* tetragonal silver thiogallate: DFT-LDA total (electronic + ionic) dielectric constant 10 [experiment: static permittivity = 8.41 (average over crystal directions)]
* zinc-blende GaP in F-43m: revPBE total (electronic + ionic) dielectric constant 13 [experiment: static permittivity = 11.1 (zincblende, 300 K)]
* SmAlO3 in Pnma: DFT (PBE) total (electronic + ionic) dielectric constant 20 [experiment: static permittivity = 19]
* grossular (Ca₃Al₂Si₃O₁₂): r2SCAN+D4 total (electronic + ionic) dielectric constant 8 [experiment: static permittivity = 8.53 (grossular, 298 K)]
* monoclinic BaTi₅O₁₁ (barium pentatitanate) in P2₁/c, No. 14: BLYP total (electronic + ionic) dielectric constant 69 [experiment: static permittivity = 42 (monoclinic, ceramic, microwave frequency)]
* pyrite iron(II) disulfide: revPBE total (electronic + ionic) dielectric constant 27 [experiment: static permittivity = 26.31 (infrared reflectivity oscillator fit)]
* double perovskite Sr₂InNbO₆ in P2₁/c, No. 14: DFT (PBEsol) total (electronic + ionic) dielectric constant 26 [experiment: Sr2InNbO6 (phase not stated): static permittivity = 26 (ceramic, microwave frequency)]
* BaTe4O9 in C2/c: revPBE total (electronic + ionic) dielectric constant 20 [experiment: BaTe4O9 (monoclinic): static permittivity = 17.5 (ceramic, microwave frequency)]
* CdCl2-type cobalt(II) chloride in R3̄m, No. 166: PBE+D3 (remark: D3 may have made this false) total (electronic + ionic) dielectric constant 9
* beryllonite (sodium beryllium phosphate) in P2₁/c, No. 14: HSEsol total (electronic + ionic) dielectric constant 7
* LiIO3 in P63: r2SCANh total (electronic + ionic) dielectric constant 7 [experiment: static permittivity = 6.6 (for longitudinal-wave transducer element)]
* cubic Sr(NO₃)₂ (strontium nitrate) in Pa3̄, No. 205: DFT (PBE) total (electronic + ionic) dielectric constant 7 [experiment: static permittivity = 5.17 (Sr(NO3)2 structure, polycrystal, 298 K)]